SCAN+rVV10 gives H3OBr [R3m] (remark: doubtful: it relaxed to a cell whose proportions differ from the given one's by over 8%) an energy of formation of -0.90 eV per atom.
WC gives InAlAsBi [Pmmn] (remark: doubtful: it includes the strain energy of another functional's geometry) an energy of formation of -0.05 eV per atom.
HSE06 hybrid DFT predicts that MgFePt2 [P4/mmm] has an energy of formation of -0.74 eV per atom.
HSE06 hybrid DFT gives BaAu2GaGe [I-4m2] (remark: doubtful: it includes the strain energy of another functional's geometry) an energy of formation of -0.50 eV per atom.
TPSS gives the Mg-Zr-Ti compound MgZr2Ti [P4/mmm] (remark: doubtful: it includes the strain energy of another functional's geometry) an energy of formation of 0.00 eV per atom.
r²SCAN+D3(BJ)-ATM gives copper zinc iodide (Cu2ZnI4) [I-42m] an energy of formation of -0.60 eV per atom.
DFT (PBEsol) gives the Ba-Ir-Cu compound BaIr2Cu [R3m] an energy of formation of -0.09 eV per atom.
PET-OMAD-S (machine-learned potential) predicts that hafnium molybdenum nitride (HfMoN2) [Pmma] has an energy of formation of -1.18 eV per atom.
r2SCAN meta-GGA predicts that W2SiGe3 [Amm2] has an energy of formation of 0.04 eV per atom.
r2SCAN meta-GGA gives PbSe [I4/mmm] (remark: doubtful: it includes the strain energy of another functional's geometry) an energy of formation of -0.68 eV per atom. In the lab, PbSe (Fm-3m) shows a formation enthalpy of -102.9 kJ/mol, or -0.5332 eV/atom (298 K).
HSE06 hybrid DFT predicts that TaVSi2As2 [P4mm] has an energy of formation of -0.57 eV per atom.
PET-MAD-S 1.6 (machine-learned potential) predicts that the Ta-Nb-Zn compound TaNbZn [P4/nmm] has an energy of formation of 0.06 eV per atom.
r2SCAN meta-GGA predicts that the Mg-La-In compound Mg2La3In [Cmmm] has an energy of formation of -0.31 eV per atom.
vdW-DF2 gives silica [I-4] an energy of formation of -2.95 eV per atom. Experiment gives SiO2 (P3121) a formation enthalpy of -910.9 kJ/mol, or -3.147 eV/atom (298 K, Kubaschewski thermochemical tables).
HSE06 hybrid DFT gives the Mo-Au compound MoAu [P2_1/m] an energy of formation of 0.22 eV per atom.
MACE-MPA-0 (machine-learned potential) predicts that AgAl2Te3I [Cm] has an energy of formation of -0.48 eV per atom.
rVV10 gives NbPt2S5Se [P3m1] an energy of formation of -0.62 eV per atom.
TM gives the Co-Cu compound CoCu7 [Fm-3m] (remark: not the ground state) an energy of formation of 0.07 eV per atom.
PET-OMAD-S (machine-learned potential) gives Au2SiSb [R-3m] an energy of formation of 0.01 eV per atom.
HSE06 hybrid DFT predicts that the Mo-Cu-Ni compound MoCuNi2 [I4/mmm] has an energy of formation of 0.25 eV per atom.
HSE06 hybrid DFT predicts that TiCoMo [Imma] has an energy of formation of 0.17 eV per atom.
rev-vdW-DF2 gives barium antimonate [P4/mmm] (remark: doubtful: it includes the strain energy of another functional's geometry) an energy of formation of -1.84 eV per atom.
r²SCAN+D3(BJ)-ATM+SOC predicts that SrCaMgPSb [Cmc2_1] has an energy of formation of -1.20 eV per atom.
DFT (PBEsol) predicts that the Ca-Ni-Ag compound CaNiAg4 [P-6m2] has an energy of formation of -0.06 eV per atom.
DFT (PBEsol) predicts that magnesium cadmium telluride (Mg2Cd5Te7) [R3m] has an energy of formation of -0.51 eV per atom.
vdW-DF2 gives silver copper aluminum selenide (AgCuAl2Se4) [I-4] an energy of formation of -0.73 eV per atom.
DFT-LDA gives In5N2PAs2 [Cm] (remark: doubtful: it includes the strain energy of another functional's geometry) an energy of formation of -0.07 eV per atom.
DFT (PBEsol) predicts that MgCu2SiS2Se2 [Fmm2] has an energy of formation of -0.63 eV per atom.
SG4 predicts that InAlPSb [R3m] has an energy of formation of -0.07 eV per atom.
r2SCAN meta-GGA gives Sr2MnO2Cl2 [I4/mmm] an energy of formation of -2.64 eV per atom.
r2SCAN meta-GGA predicts that the Sr-Y-Zn-Ga compound SrYZn2Ga2 [P-3m1] has an energy of formation of -0.57 eV per atom.
r2SCAN meta-GGA predicts that the Mo-Sn-Pb compound Mo2Sn3Pb [Fmm2] has an energy of formation of 0.15 eV per atom.